First-principles data

Compound  Symmetry  Case  experiment  Functional  Remark  Result
SnZnCdSe4  I-4  -  -  DFT-HSE06  -  theoretical smallest direct gap 1.794 eV
double antiperovskite Na6OSI2  -  -  -  DFT-PBEsol  -  bulk modulus 26 GPa
ZnCuCa2  R3m  -  -  HSE06+D3(BJ)  -  theoretical band gap 0.00 eV
SrEuAu2P2  Imm2  on the lattice of SrCaAu2P2  -  DFT-HSE06  -  theoretical band gap 0.00 eV
Ag3Na3Sb2  R-3m  -  -  DFT (LDA)  -  formation energy -0.24 eV/atom
MnNa3H6  R-3  biaxially strained by -2.4% in the (11-20) plane  -  DFT (LDA)  -  largest spin moment on one atom 2.338 μB
Zn3Al2Se6  R3  -  -  v2-sregTM  -  mean electron effective mass 0.17 m_e
AgZnPd4Ca4  C2/m  -  -  DFT-PBEsol  -  volume 20.9 Å³/atom
anti-ThCr2Si2-type Er2BiO2  I4/mmm  -  -  MGGAC  -  net magnetic moment 1.18 μB/atom
NbHf2C3  P-3m1  +0.8% axial strain in the [0001] direction  -  MACE-MPA-0 (machine-learned potential)  without LO-TO splitting  highest zone-center phonon frequency 633 cm-1
B3 beryllium telluride  -  -  BeTe (F-43m): highest zone-centre phonon 461 cm⁻¹ (film, Raman scattering)  PET-OMAD-S (machine-learned potential)  without LO-TO splitting  highest zone-center phonon frequency 468 cm-1
Li3POSe3  Cm  -  -  DFT-r2SCAN  -  formation energy -1.26 eV/atom